Calculated properties

At the r²SCAN level, Ni2In-type barium fluoride shows a V/N of 17 Å³/atom. Measurements on BaF2 (Fm-3m) find a volume of 19.86 Å³/atom (diffraction).